{"compound": "tetragonal SmAs2O4Br", "space_group": "#123", "method": "DFT-r2SCAN", "calculated bandgap [eV]": 0.25}
{"compound": "zincblende ZnTe", "system": "uniaxial strain ε = +2.4% along [110]", "method": "DFT-HSE06", "calculated bandgap [eV]": 2.11, "observed": "unstrained ZnTe (cubic, F-43m): band gap 2.25 eV (300 K)"}
{"compound": "orthorhombic In3ZnAg4La2", "space_group": "#38", "method": "r2SCAN-L", "calculated bandgap [eV]": 0.00}
{"compound": "tetragonal ordered Cs0.5Rb0.5CaSb", "space_group": "#99", "method": "DFT-r2SCAN", "calculated bandgap [eV]": 2.01}
{"compound": "trigonal Ga2ZnPt2", "space_group": "#164", "method": "HSE12s", "calculated bandgap [eV]": 0.00}
{"compound": "rhombohedral Ti4C3", "space_group": "#160", "method": "DFT-PBEsol", "calculated bandgap [eV]": 0.00}
{"compound": "wurtzite BN", "system": "-0.5% (11-20) biaxial strain", "method": "PBEsol+D3(BJ)", "calculated bandgap [eV]": 4.94, "observed": "unstrained BN (phase not stated): band gap 6.4 eV (300 K, indirect)"}
{"compound": "rhombohedral ordered In0.5Al0.5P", "space_group": "#160", "system": "+3% (11-20) biaxial strain", "method": "GW (G0W0@HSE06)", "calculated bandgap [eV]": 1.91, "observed": "In0.5Al0.5P (zincblende random alloy, F-43m): smallest direct gap 2.6 eV (film, low-temperature optical absorption)"}
{"compound": "hexagonal SnNi2Sb", "space_group": "#187", "method": "HISS+SOC", "calculated bandgap [eV]": 0.00}
{"compound": "monoclinic ordered MgSe0.125S0.125Te0.75", "space_group": "#6", "method": "HISS", "calculated bandgap [eV]": 3.70}
{"compound": "tetragonal CdRh5", "space_group": "#123", "method": "HSEsol", "calculated bandgap [eV]": 0.00}
{"compound": "tetragonal BaSrSi", "space_group": "#131", "method": "DFT-HSE06", "calculated bandgap [eV]": 0.24}
{"compound": "monoclinic Nb2La5O12", "space_group": "#12", "method": "AM05", "remark": "doubtful: a missing or small moment may come from starting with too little spin, or none", "calculated bandgap [eV]": 0.00}
{"compound": "tetragonal Mn3Nb2V", "space_group": "#123", "method": "DFT-r2SCAN", "calculated bandgap [eV]": 0.00}
{"compound": "tetragonal YBaSe2F", "space_group": "#123", "system": "-3% (001) biaxial strain", "method": "GW (G0W0@r2SCAN)", "calculated bandgap [eV]": 2.88}
{"compound": "tetragonal ordered Li0.25Na0.75I", "space_group": "#121", "method": "DFT (LDA)", "calculated bandgap [eV]": 3.57}
{"compound": "tetragonal ordered Sc0.5In0.5N", "space_group": "#115", "system": "uniaxial strain ε = +0.75% along [001]", "method": "sX-LDA", "calculated bandgap [eV]": 1.85}
{"compound": "orthorhombic Pt3Au", "space_group": "#47", "method": "DFT-r2SCAN", "calculated bandgap [eV]": 0.00}
{"compound": "Cs2BiOF5", "space_group": "I4mm", "system": "on the lattice of Cs2SbOF5", "method": "HSEsol", "calculated bandgap [eV]": 3.55}
{"compound": "orthorhombic ZnCo2ZrHf", "space_group": "#44", "method": "revTPSS", "calculated bandgap [eV]": 0.00}
{"compound": "cubic SnPt4Zr", "space_group": "#216", "system": "in the unit cell of ZrNi4Sn", "method": "DFT-HSE06", "calculated bandgap [eV]": 0.00}
{"compound": "orthorhombic Ta2O5", "space_group": "#65", "system": "at a pressure of 4.5 GPa", "method": "DFT-HSE06", "calculated bandgap [eV]": 3.61, "observed": "Ta2O5 (phase not stated) at ambient pressure: band gap 3.9 eV"}
{"compound": "monoclinic Sr3P2", "space_group": "#12", "method": "DFT-r2SCAN", "calculated bandgap [eV]": 1.95}
{"compound": "orthorhombic TaGa2AsO8", "space_group": "#65", "system": "-3.6% biaxial (010) strain at constant perpendicular cell length", "method": "DSH+SOC", "calculated bandgap [eV]": 4.83}
{"compound": "delafossite AlAgO2", "space_group": "#166", "system": "+2.4% biaxial (10-10) strain at constant perpendicular cell length", "method": "B1WC", "calculated bandgap [eV]": 2.59, "observed": "unstrained AlAgO2 (R-3m): optical gap 3.6 eV (powder, diffuse reflectance)"}
{"compound": "V5Pb", "space_group": "Cmmm", "method": "SOGGA", "calculated bandgap [eV]": 0.00}
{"compound": "tetragonal RhSc2Mg", "space_group": "#99", "system": "at a pressure of 6 GPa", "method": "PBEsol+SOC", "calculated bandgap [eV]": 0.00}
{"compound": "triclinic Bi2ScSbS6", "space_group": "#1", "method": "SCAN", "calculated bandgap [eV]": 1.85}
{"compound": "monoclinic CdPbCaO2Cl2", "space_group": "#8", "method": "DD-RSH-CAM", "calculated bandgap [eV]": 5.14}
{"compound": "tetragonal SnPtSr", "space_group": "#129", "method": "HISS", "calculated bandgap [eV]": 0.00}
{"compound": "trigonal Cu2ZnBaP2", "space_group": "#164", "method": "r2SCAN+SOC", "calculated bandgap [eV]": 0.00}
{"compound": "triclinic SnCu2BeSeS3", "space_group": "#1", "system": "at a pressure of 10 GPa", "method": "TASK", "calculated bandgap [eV]": 1.50}